Calculated properties

Zr2CN [R-3m, #166], pH: 1 / a Pourbaix diagram (r2SCAN, with tabulated energies of ions and oxides) / aqueous decomposition free energy ΔG_pbx at 0.3 V and pH 1 2.37 eV per atom / dissolved plus gaseous atom fraction on an O- and H-free basis (pH = 1, E = 0.3 V) 50 % / volume of O-bearing solid corrosion products normalized to the volume of material consumed (pH 1, 0.3 V) 1.4
TiIrSi [Pnma, #62], pH: 1 / a Pourbaix diagram (r2SCAN, with tabulated energies of ions and oxides) / aqueous decomposition free energy ΔG_pbx at 0.3 V and pH 1 2.53 eV per atom / dissolved plus gaseous atom fraction on an O- and H-free basis (pH = 1, E = 0.3 V) 67 % / volume of O-bearing solid corrosion products normalized to the volume of material consumed (pH 1, 0.3 V) 0.0
cubic zirconium carbide, pH: 1 / a Pourbaix diagram (r2SCAN, with tabulated energies of ions and oxides) / aqueous decomposition free energy ΔG_pbx at 0.3 V and pH 1 2.86 eV per atom / dissolved plus gaseous atom fraction on an O- and H-free basis (pH = 1, E = 0.3 V) 50 % / volume of O-bearing solid corrosion products normalized to the volume of material consumed (pH 1, 0.3 V) 1.4